Simulation summary

1. Cs2Al2BiAsH2 (P3m1, no. 156), (1+1) SL: PBEsol Voigt–Reuss–Hill shear modulus 15.74 GPa, Young's modulus (Voigt–Reuss–Hill average) 39.92 GPa, C11 63.37 GPa, C12 23.39 GPa, C13 15.07 GPa, C33 36.70 GPa
2. CsMnBr3 (P63/mmc): SOGGA (remark: not the ground state) average volume per atom 31.1 Å^3/atom [observed: volume 32.76 Å³/atom (diffraction)]
3. VRuNiPt (Pmmm, no. 47): MACE-MPA-0 (machine-learned potential) average volume per atom 13.3 Å^3/atom
4. PtMn2Ni2 (P4/m, no. 83), (1+1) SL: PBEsol+DMFT largest paramagnetic-state d-shell local moment at long times 3.700 μB, maximum short-time (τ = 0) d-shell moment 3.833 μB
5. SrH2S2, 2D sheet: LDA electron affinity (EA) 1.57 eV
6. Sc3BiSeS (Pmmn, no. 59), (2+2) SL: r2SCAN formation energy per atom -1.51 eV atom⁻¹
7. PbSn2S2Se (Cmc2_1, no. 36): PET-MAD-S 1.6 (machine-learned potential) formation energy per atom -0.52 eV atom⁻¹
8. ZrPdPtSi2 (I-4m2, no. 119): PBEsol reflectance (589 nm) 51.51 %, refractive index at 589 nm 3.059, optical extinction coefficient at a wavelength of 589 nm 2.960, refractive index at 193 nm 1.788, optical extinction coefficient at a wavelength of 193 nm 2.146
9. V2IrRh (Cmmm, no. 65), (2+2) SL: r2SCAN+SOC formation energy per atom -0.52 eV atom⁻¹
10. LaGdTa2O8 (P2), 1 + 1 superlattice: r2SCAN (remark: doubtful: it includes the strain energy of another functional's geometry) formation energy per atom -3.54 eV atom⁻¹
11. Mo4Co2CuNi (Pmm2, no. 25), (2+2) SL: r2SCAN DOS near EF (about ±0.4 eV) 0.787 states/eV per atom
12. Fe3Co3Pt2 (Pmm2, no. 25), (1+1) SL: MS-B86bl magnetization M 1.78 μB/atom
13. Li2Se2AsPS2 (Pm, no. 6), (2+2) SL: r2SCAN average volume per atom 20.1 Å^3/atom
14. Ti2Cu3 (I4/mmm, no. 139): MACE-MPA-0 (machine-learned potential) average volume per atom 14.1 Å^3/atom [observed: volume 13.77 Å³/atom (diffraction)]
15. Ga2PSb (C2/m, no. 12): r2SCAN (remark: doubtful: it includes the strain energy of another functional's geometry) formation energy per atom 0.01 eV atom⁻¹
16. 3C-SiC (F-43m, no. 216): DD-RSH-CAM calculated bandgap 2.52 eV [observed: band gap 2.2 eV (β (cubic, diamond-type))]
17. Au3InBi2 (I4/mmm, no. 139): SevenNet-0 (machine-learned potential) formation energy per atom -0.03 eV atom⁻¹
18. Li3AgH4S4 (P2, no. 3): PBEsol transverse elastic wave velocity in the polycrystal 1.458 km/s, Debye temperature derived from elastic moduli 197.0 K
19. CrSCl, 2D sheet: r2SCAN+rVV10 (remark: doubtful) ionization potential 7.01 eV
20. Nb2C (P-3m1, no. 164): PBEsol DOS near EF (about ±0.4 eV) 0.521 states/eV per atom
21. Te2As2S, 2D sheet: HSE06+D3 lattice parameter a 3.867 Å, mean nearest-neighbour (NN) spacing 2.735 Å, thickness between the outermost atoms 6.343 Å
22. Fe3CuBi2Sb2Te4 (P1, no. 1), (2+2) SL: SevenNet-0 (machine-learned potential) (remark: not the ground state; doubtful: it relaxed to a cell whose proportions differ from the given one's by over 8%) bulk modulus 22 GPa
23. Pd2Pt2CoNi (P4mm, no. 99), (1+1) SL: PET-OMat-S (machine-learned potential) formation energy per atom -0.06 eV atom⁻¹
24. Ga6N3P2As (Pm, no. 6): SevenNet-0 (machine-learned potential) bulk modulus 65 GPa
25. CuNiAlB2 (Cmmm, no. 65), (1+1) SL: PBEsol formation energy per atom 0.00 eV atom⁻¹
26. MnPtSe2S2 (Cm, no. 8), (1+1) SL: HSE03 calculated bandgap 0.00 eV
27. TiCuAu (P6/mmm), 1 + 1 superlattice: PET-OMat-S (machine-learned potential) bulk modulus 135 GPa
28. Sr3Ca3Zn2 (Pmma, no. 51), (2+2) SL: PBEsol average volume per atom 35.5 Å^3/atom
29. BaSrPb4 (P2/m), 1 + 1 superlattice: PET-OMAD-S (machine-learned potential) (remark: doubtful: it relaxed to a cell whose proportions differ from the given one's by over 8%) Voigt–Reuss–Hill shear modulus 12.11 GPa, Young's modulus (Voigt–Reuss–Hill average) 31.96 GPa, νH 0.320, longitudinal sound speed in the polycrystalline material 2.346 km/s, transverse elastic wave velocity in the polycrystal 1.208 km/s, Debye temperature derived from elastic moduli 123.0 K
30. ζ-Ta4C3 (R-3m): HSE06 formation energy per atom -0.79 eV atom⁻¹
31. HfCu3 (Pm-3m, no. 221): rMS-RPBEl formation energy per atom 0.10 eV atom⁻¹
32. Sc3GeS2 (Immm): LDA (remark: doubtful: it includes the strain energy of another functional's geometry) formation energy per atom -1.73 eV atom⁻¹